{"formula": "RhIr3S6", "sg": "R3", "xc": "r2SCAN", "mean atomic volume [Å³/atom]": 16.4}
{"formula": "Y3PS3", "sg": "R3c", "xc": "r2SCAN", "mean atomic volume [Å³/atom]": 21.1}
{"formula": "monoclinic SrSiO₃", "sg": "No. 4", "xc": "PBE", "mean atomic volume [Å³/atom]": 15.1, "measured": "SrSiO3 (C2/c): volume = 14.87 Å³/atom (293 K, diffraction)"}
{"formula": "tetragonal potassium aluminum chromium fluoride (K₄AlCr₂F₁₂)", "sg": "No. 131", "xc": "r2SCAN+U", "mean atomic volume [Å³/atom]": 13.9}
{"formula": "rhombohedral RbIO₃", "sg": "No. 160", "xc": "r2SCAN+rVV10", "mean atomic volume [Å³/atom]": 18.0, "measured": "RbIO3 (Pm-3m): volume = 18.47 Å³/atom (diffraction)"}
{"formula": "tetragonal intermetallic La₂Cu₂Tl", "sg": "No. 127", "xc": "PBE", "mean atomic volume [Å³/atom]": 24.9}
{"formula": "trigonal erbium magnesium antimonide (Er₂Mg₃Sb₄)", "sg": "No. 164", "xc": "r2SCAN", "mean atomic volume [Å³/atom]": 28.9}
{"formula": "gamma-FeO(OH)", "sg": "Cmc21", "xc": "r2SCAN+U+rVV10", "mean atomic volume [Å³/atom]": 9.2, "measured": "volume = 9.31 Å³/atom (diffraction)"}
{"formula": "monoclinic Fe₂Ni₂SiP", "sg": "No. 11", "xc": "r2SCAN", "mean atomic volume [Å³/atom]": 11.3}
{"formula": "tetragonal intermetallic Mn₂IrPt₂Cu₃", "sg": "No. 123", "xc": "r2SCAN", "mean atomic volume [Å³/atom]": 13.3}
{"formula": "tetragonal intermetallic CeNb₅Ru₄", "sg": "No. 83", "xc": "r2SCAN", "mean atomic volume [Å³/atom]": 16.9}
{"formula": "KAs2Te", "sg": "Pnma", "xc": "r2SCAN+rVV10", "mean atomic volume [Å³/atom]": 32.2}
{"formula": "monoclinic thorium tin selenide (Th₃SnSe₇)", "sg": "No. 6", "xc": "r2SCAN+rVV10", "mean atomic volume [Å³/atom]": 28.3}
{"formula": "triclinic zirconium chloride (ZrCl₃)", "sg": "No. 2", "xc": "r2SCAN+D4", "mean atomic volume [Å³/atom]": 24.9, "measured": "ZrCl3 (C2/m): volume = 40.84 Å³/atom (diffraction)"}
{"formula": "tetragonal cesium cobalt fluoride (Cs₂CoF₅)", "sg": "No. 123", "xc": "r2SCAN+U", "mean atomic volume [Å³/atom]": 21.5}
{"formula": "hexagonal intermetallic YPt₄Ga", "sg": "No. 191", "xc": "r2SCAN", "mean atomic volume [Å³/atom]": 17.9}